First-principles data

According to r2SCAN meta-GGA, Cs2F4Ni (I4/mmm) has a maximum local spin moment of 1.740 μ_B. At the rev-vdW-DF2 level, ordered MnPS1.5Se1.5 (R3) shows a maximum local spin moment of 4.142 μ_B. As measured, MnPS1.5Se1.5 (alloy, layered rhombohedral, MnPSe3 type, R-3) has an ordered moment of 4.37 μB (for Mn, 15 K, neutron magnetic PDF). At the DFT (PBE) level, B8FeV11 (P2/m) shows a maximum local spin moment of 1.480 μ_B. At the DFT (PBE) level, MnP-type FeP (Pnma) shows a maximum local spin moment of 0.601 μ_B. In the lab, it shows an ordered moment of 0.37 μB (for Fe, 4.2 K, Fe II site). According to DFT (PBE), cesium manganese triiodide (P6_3/mmc) ([1-100]–[0001] shear strain: +2.4%) has a maximum local spin moment of 4.224 μ_B, an elastic strain energy of 0.067 meV atom⁻¹ and a shear component of the stress tensor of 0.020 GPa. Experimentally, unstrained CsMnI3 (P63/mmc) has an ordered moment of 3.7 μB (for Mn, at a low temperature, by neutron scattering). At the PBE+U level, FeO4TiTl (Pnma) shows a maximum local spin moment of 4.280 μ_B. According to DFT (PBE), Ce2O6ScY (P3m1) (under 4 GPa) has a maximum local spin moment of 0.821 μ_B. According to PBE+U, Gd2NiP2 (P63/mmc) has a maximum local spin moment of 6.900 μ_B. At the r2SCAN meta-GGA level, Ca4VNbO8 (Cmmm) shows a maximum local spin moment of 1.640 μ_B. At the r2SCAN meta-GGA level, O7RuSr3V (I4mm) shows a maximum local spin moment of 0.820 μ_B. At the DFT (PBEsol) level, KLaRu2O6 (P4/mmm) (+2.4% shear strain between [110] and [001]) (remark: doubtful) shows a maximum local spin moment of 0.188 μ_B. According to DFT (PBE), InNi6Y12 (Im-3) has a maximum local spin moment of 0.000 μ_B. At the PBEsol+U level, FeO3Sc (R32) (using the FeGaO3 cell parameters) shows a maximum local spin moment of 4.199 μ_B. In experiments on unstrained FeO3Sc (R3c), the ordered moment is 3.71 μB (for Fe, roughly, at 5 K). At the PBE+U level, CrNi2O6V (P2_1/m) shows a maximum local spin moment of 2.890 μ_B. According to DFT (PBE), AgCrSe2 (R3m) (+3% biaxial strain in the (11-20) plane, other dimensions held) has a maximum local spin moment of 2.841 μ_B, an elastic strain energy of 17.09 meV atom⁻¹ and an average in-plane normal stress (+ tensile, − compressive) of 4.125 GPa. Experiment gives unstrained AgCrSe2 (R3m) an ordered moment of 2.7 μB (for Cr, neutron diffraction). According to rVV10+U, cubic dipotassium hexafluoromanganate has a maximum local spin moment of 2.896 μ_B. At the PBE+U level, BaO3V (P1) shows a maximum local spin moment of 1.810 μ_B. At the PW91 level, FeCo (Pm-3m) (on the lattice of TiCo) shows a maximum local spin moment of 2.915 μ_B. When unstrained FeCo (Pm-3m) is measured, the ordered moment is 2.9 μB (for Fe). According to DFT (PBEsol), manganous sulfide (Cmc2_1) (ε_[001] = -0.5%, uniaxial) has a maximum local spin moment of 3.875 μ_B, an elastic strain energy of 0.097 meV atom⁻¹ and a uniaxial normal stress (compression negative) of -0.318 GPa. Experiment gives unstrained MnS (α, Fm-3m) an ordered moment of 5 μB (for Mn, low temperature, neutron diffraction). According to r2SCAN meta-GGA, CrMoSi2 (P2_1) (ε_biax = -2.4% in the (001) plane) (remark: doubtful) has a maximum local spin moment of 1.796 μ_B. At the DFT (PBE) level, SrMnF4 (I4/mcm) (on the lattice of CaMnF4) shows a maximum local spin moment of 4.117 μ_B. At the r2SCAN meta-GGA level, CdNi2O4 (I4_1/amd) shows a maximum local spin moment of 0.930 μ_B. At the r2SCAN meta-GGA level, Fe2Ge2Na2O7 (Ama2) shows a maximum local spin moment of 3.560 μ_B. At the PBEsol+U level, ilmenite CoSnO3 (R-3) (on the lattice of MnSnO3) shows a maximum local spin moment of 2.701 μ_B. At the DFT (PBEsol) level, manganomanganic oxide (Fdd2) (ε_[001] = -1.6%, uniaxial) (remark: doubtful: differences from other cells or methods may come from unequal k-meshes, smearings or other settings) shows a maximum local spin moment of 3.547 μ_B. In experiments on Mn3O4 (I41/amd), the ordered moment is 4.2 μB (give or take 0.1, for Mn²⁺ on the tetrahedral site, the largest, at 10 K, by neutron diffraction, on a powder of the natural mineral). At the HSE06 hybrid DFT level, Al2O6TiY (P4/mmm) (under 20 GPa) shows a maximum local spin moment of 0.958 μ_B. According to DFT (PBEsol), Ti3VO8 (Cm) (+1% biaxial strain in the (001) plane) has a maximum local spin moment of 0.658 μ_B, an elastic strain energy of 2.553 meV atom⁻¹ and an average in-plane normal stress (+ tensile, − compressive) of 3.461 GPa. At the DFT (PBEsol) level, CoLa2O10Ti3 (I-4m2) shows a maximum local spin moment of 2.552 μ_B. At the r2SCAN meta-GGA level, H3KMn (Pm-3m) shows a maximum local spin moment of 4.246 μ_B. According to PBE+U, FeO4RbSi (Pna2_1) has a maximum local spin moment of 4.250 μ_B. According to revPBE, BaCo2AsPO8 (R3) has a maximum local spin moment of 2.604 μ_B. According to DFT (PBE), CuGe2O6Pb3 (P4mm) has a maximum local spin moment of 0.072 μ_B.